Task: estimate the DFT-r2SCAN result for CoMnB (103) (Fmmm).
Answer: work function 4.66 eV

Q: What does DFT-r2SCAN give for Sc3N (P63/mmc)?
A: The largest local moment is 0.45 Bohr magnetons, the volume magnetization μ0M is 0.29 T and the magnitude of the spin polarisation of the Fermi-level density of states is 23 %.

Task: estimate the r2SCAN+DMFT at 600 K with a fixed double counting result for Mn2C (Pnnm).
Answer: magnetic-ion contribution to the states at the poorer edge of the DMFT gap (0 if there is no gap or a wide band sets it) 0.00 %

Q: What does r2SCAN+rVV10 give for BiGa2O5 (P21/c)?
A: The crystal density is 7.41 g/cc, the decomposition energy (negative if stable) is 39 meV per atom and the atomization energy per atom is 4.60 eV per atom.

Q: What does r2SCAN+U give for Mn2LaBaO5 (P4/nmm)?
A: The B0 is 127 GPa.

Q: What does DFT-r2SCAN give for NiTl2F6 (F-43m)?
A: The net magnetic moment μ is 0.00 μB per atom.

Q: What does DFT-r2SCAN give for Sn2SrO5 (C2/c)?
A: The formation energy per atom is -2.15 eV per atom.

Task: estimate the r2SCAN+rVV10 result for HfMg2As (Pm).
Answer: crystal density 5.92 g/cc, decomposition energy (negative if stable) 69 meV per atom, atomization energy per atom 3.87 eV per atom and total DOS at the Fermi energy 0.36 per eV per atom

Task: estimate the DFT-r2SCAN result for AlPtCe (Imm2) (remark: the magnetic order is undecided).
Answer: largest local moment 0.78 Bohr magnetons, volume magnetization μ0M 0.15 T and magnitude of the spin polarisation of the Fermi-level density of states 50 %

Q: What does DFT-r2SCAN give for Al5Ni3Be4O16 (110) (C2/m)?
A: The surface energy σ is 1.75 J/m2.

Q: What does DFT-r2SCAN give for orthorhombic-I HfO2 (Pbca)?
A: The mean linear thermal expansion coefficient at 300 K within the full quasi-harmonic approximation (r2SCAN) is 5.9 10⁻⁶/K and the absolute ratio of negative- to positive-Grüneisen mode contributions to thermal expansion at 300 K, calculated with r²SCAN is 0.00 %.
Experimentally, HfO2 (monoclinic, P21/c) has a linear thermal expansion coefficient of 6.5 10⁻⁶/K (273 to 673 K).

Q: What does r2SCAN+U give for monoclinic CrBiO3?
A: The volume is 11.9 A^3/atom.
As measured, it has a volume of 11.77 Å³/atom (50 K, diffraction).

Task: estimate the DFT-r2SCAN result for Cu8O11 (Fdd2).
Answer: volume 9.9 A^3/atom

Task: estimate the DFT-r2SCAN result for Sr4ON2 (P2/m).
Answer: largest local moment 0.25 Bohr magnetons, volume magnetization μ0M 0.00 T, magnitude of the spin polarisation of the Fermi-level density of states 0.00 % and E(lowest non-FM order) − E(FM) -73 meV per magnetic atom

Task: estimate the r2SCAN+rVV10 result for TiScSbO6 (P6322).
Answer: formation energy per atom -2.75 eV per atom

Task: estimate the r2SCAN+DMFT at 600 K result for Nb13Cr2O15 (C2/m) (double counting: following, bands: r2scan, kelvin: 600).
Answer: magnetic-ion contribution to the states at the poorer edge of the DMFT gap (0 if there is no gap or a wide band sets it) 0.00 %